| Crystal | Symmetry | Case | measured | Method | Calculated band gap [eV] |
|---|---|---|---|---|---|
| GaIn₄AlSe₆ | - | ultrathin sheet | - | PBE | 1.7 |
| YOCl | No. 129 | (1 0 1)-oriented surface, 9.9 Å thick layer | - | HSE06@PBE | 5.9 |
| Mo₂Se₃Te | - | ultrathin sheet | - | PBE | 1.3 |
| Bi2TeSe2 | C2/m | sheet, 2 layers | bulk Bi2TeSe2 (alloy, R-3m): band gap 0.25 eV (ARPES at 10-80 K) | PBE+D4 | 0.5 |